PET-OMAD-S (machine-learned potential) gives AsAlNSb in P3m1 a lowest optical phonon at the zone centre (negative if imaginary) of -195.7 cm⁻¹.
r2SCAN+SOC gives a sheet of W2Se3Te (+3.2% biaxial strain in its plane) a hole mass (harmonic mean over directions) of 0.279 m_e, an energy relative to the unstrained cell of 27.21 meV/atom and a mean in-plane stress, positive in tension of 3.959 N/m.
GFN1-xTB (tight binding) predicts that 6H-SiC in P6_3mc (-1.2% isotropic strain within the (11-20) plane) has a volume of 11.1 Å³ per atom. As measured, unstrained SiC (6-layer polytype, P63mc) has a volume of 10.36 Å³/atom (diffraction).
HSE03 gives GeSi3O8 in C2 a calculated band gap of 6.11 eV.